Simulation summary

## MgY2Zn3 (space group P-3m1)
DFT-r2SCAN results
lattice constant a: 4.876 Å
lattice constant c: 12.09 Å

## strontium molybdenum tungsten oxide Sr₂MoWO₆ (space group C2/m, no. 12)
DFT-PBEsol results
calculated band gap: 0.00 eV

## SrPd₂Al intermetallic (space group R3̄m, no. 166), point defect Ba_Sr, substitution level 1/8
PET-MAD-S 1.6 (machine-learned potential) results
substitution energy: 0.14 eV

## K2NiF4-type dibarium stannate, (100) facet, thickness t = 10.4 Å
DFT-r2SCAN results
surface energy: 1.00 J/m2

## lanthanum germanide LaGe₃ (space group R3̄m, no. 166), point defect V_La× (site 2 of 2), Ge-rich environment, 48 atoms per supercell
DFT-r2SCAN results
defect formation energy: 1.13 eV

## iron cobalt germanide Fe₂Co₃Ge (space group P3̄m1, no. 164), (101̄0) facet, thickness t = 6.9 Å
DFT-HSE06 results
net moment: 1.93 μB/atom

## lanthanum cobalt platinum arsenide La₂Co₃PtAs₄ (space group P4̄m2, no. 115), point defect Co_As× (site 2 of 3), 30-atom supercell, elemental reference states
DFT-r2SCAN results
remark: doubtful: it includes the strain energy of another functional's geometry
defect formation energy: 1.70 eV

## InPbClI₂, point defect Te_I in a sheet, 8.33% Te-doped
DFT-PBEsol results
work function: 4.73 eV

## bismuth sesquioxide (space group P31c, no. 159)
MACE-MPA-0 (machine-learned potential) results
volume: 17.1 Å³/atom
experiment: Bi2O3 (P-421c): volume 16.88 Å³/atom (diffraction)

## La8CuSn2 (space group P-1)
PET-OMAD-S (machine-learned potential) results
remark: without LO-TO splitting
top optical phonon: 161 cm-1

## CdYCu intermetallic (space group P6̄2m, no. 189)
DFT-PBEsol results
energy of formation: -0.33 eV/atom

## MgAg₂SiSSe₃ (space group Cm, no. 8), (010) facet, thickness t = 4.1 Å
DFT-PBEsol results
calculated smallest direct gap: 2.279 eV

## BaCuAg₂In intermetallic (space group I4mm, no. 107)
DFT-PBEsol results
remark: doubtful: the cell and its end members may not have kept one structure
energy of mixing from BaAg3In and BaCu3In in the I4mm structure: 6.344 meV/atom

## Y2Rh3Cu (space group R-3m), Au substituting for Cu, 1 in 4
DFT-r2SCAN results
lattice constant a: 5.403 Å
lattice constant c: 12.44 Å
mean distance from the doped site to its 6 nearest neighbours: 2.670 Å
change in volume per atom: 1.586 %

## hafnium tantalum germanide HfTaGe (space group Pnma, no. 62)
MACE-MPA-0 (machine-learned potential) results
elastic Debye temperature: 333.2 K

## Y2Pt10AlGa3 (space group Amm2)
DFT-PBEsol results
energy of formation: -0.89 eV/atom

## TaCo₂In intermetallic (space group Fm3̄m, no. 225), (110) facet, thickness t = 4.3 Å
DFT-r2SCAN results
surface energy: 2.04 J/m2

## Ga₆Se₅S (space group Cm, no. 8), 2D form, number of layers: 2
PBEsol+D3(BJ) results
remark: doubtful
electron affinity: 3.88 eV

## Pt₄S₃Se₅ (space group Cm, no. 8), 2D form, thickness 1 layer
HSE06+D3 results
remark: doubtful
ionization energy: 6.09 eV

## CsAuTe2Se (space group C2/c), (110) surface, 11.6 Å film
DFT-r2SCAN results
electron affinity: 3.84 eV

## NaRaAgAs2 (space group F222)
DFT-HSE06 results
density of states within about 0.4 eV of the Fermi level: 0.087 states/eV per atom

## chalcopyrite silver indium disulfide (space group I4̄2d, no. 122), point defect Te_S, substitution level 1/16
DFT-HSE06 results
lattice constant a: 5.955 Å
lattice constant c: 11.43 Å
mean distance from the doped site to its 4 nearest neighbours: 2.760 Å
change in volume per atom: 2.017 %

## MnFeSi (space group P3m1), neutral Si-on-Fe antisite (next to 2 Mn and 6 Si), 36-atom cell, from the pure elements
PET-OMat-S (machine-learned potential) results
remark: not the ground state
defect formation energy: 1.84 eV

## RuIr intermetallic (space group Cm, no. 8), point defect V_Ir× (site 4 of 5), Ir-rich environment, 30 atoms per supercell
PET-MAD-S 1.6 (machine-learned potential) results
defect formation energy: 2.28 eV